Computed values

At the r²SCAN+D4 level, Al₅P₄Sb in Imm2 shows a calculated smallest direct gap of 0.812 eV. According to rev-vdW-DF2, the Mn-Ru-Sn compound MnRu₂Sn in R3̄m has a density of states within about 0.4 eV of the Fermi level of 0.644 states/eV per atom and a largest spin moment on one atom of 3.122 μB. In experiments on MnRu2Sn (Fm-3m), the ordered moment is 3.4 μB (for Mn, 15 K, neutron powder diffraction). At the hybrid DFT (HSE06) level, AgAl2AsSe2 in I-4m2 shows a calculated smallest direct gap of 1.887 eV. At the MACE-MPA-0 (machine-learned potential) level, tantalum zirconium vanadium nitride (Ta₄ZrVN₆) in P6̄ shows a volume of 11.2 Å³ per atom. According to r²SCAN+rVV10, nickel sulfide (Ni₂S) in Cmcm has a lowest optical phonon at the zone centre (negative if imaginary) of 128.7 cm⁻¹. According to hybrid DFT (HSE06), gallium scandium aluminum oxide (Ga₆ScAlO₁₂) in R3̄ (remark: doubtful: it includes the strain energy of another functional's geometry) has an energy of mixing from Ga3ScO6 and Ga3AlO6 in the R-3 structure of -8.891 meV/atom. According to N12, the Ca-Y-Pt-Zn compound CaYPt₄Zn₂ in P6̄m2 has a volume of 18.5 Å³ per atom. According to DFT (r2SCAN), the Zn-Pt-Ag compound Zn₂PtAg in P4/mmm (remark: doubtful) has a mean Fermi velocity of 10.08 10⁵ m/s. At the PBEsol+D3 level, Ba₂SiF₈ in C2/m shows a calculated band gap of 6.37 eV. At the DFT (r2SCAN) level, potassium lead thallium bromide (KPbTlBr₆) in P312 (remark: doubtful) shows a hole mass (harmonic mean over directions) of 3.625 m_e. At the DFT (r2SCAN) level, Rb₄HClBr₂ in P2/m (remark: doubtful) shows a hole mass (harmonic mean over directions) of 4.985 m_e. At the DFT (r2SCAN) level, MgZnGeS₄ in I4̄ shows a mean electronic relative permittivity of 5.031, a long-wavelength refractive index (mean over directions) of 2.243 and a birefringence (extraordinary less ordinary index) of 0.079. According to DFT (LDA), yttrium copper silicide (YCu₂Si₂) in I4/mmm has a volume of 14.9 Å³ per atom. According to DFT (r2SCAN), wurtzite GaN in P63mc (+2.25% shear strain between [11-20] and [1-100]) has a lowest optical phonon at the zone centre (negative if imaginary) of 141.3 cm⁻¹, a mean lattice thermal conductivity at 300 K of 224.4 W/(m K), a lattice thermal conductivity across the c axis at 300 K of 228.7 W/(m K), a lattice thermal conductivity along the c axis at 300 K of 215.9 W/(m K) and a mean lattice thermal conductivity at 300 K with a single isotope of each element of 310.2 W/(m K). In the lab, GaN (P63mc) shows a thermal conductivity of 2 W/(cm K) (single crystal, 1e+18 carriers per cm³, in the basal plane, 298 K, n-type, laser flash) and a thermal conductivity of 2 W/(cm K) (single crystal, 1e+18 carriers per cm³, along c, 298 K, n-type, laser flash). In the lab, unstrained GaN (P63mc) shows a thermal conductivity of 2 W/(cm K) (300 K). According to PET-MAD-S 1.6 (machine-learned potential), indium aluminum oxide (InAl₃O₆) in R3̄ has a lowest optical phonon at the zone centre (negative if imaginary) of 130.1 cm⁻¹, a mean lattice thermal conductivity at 300 K of 10.92 W/(m K), a lattice thermal conductivity across the c axis at 300 K of 12.03 W/(m K), a lattice thermal conductivity along the c axis at 300 K of 8.708 W/(m K) and a mean lattice thermal conductivity at 300 K with a single isotope of each element of 10.93 W/(m K). At the r²SCAN+D4 level, Ga₃BAs₄ in R3m shows a calculated band gap of 0.28 eV.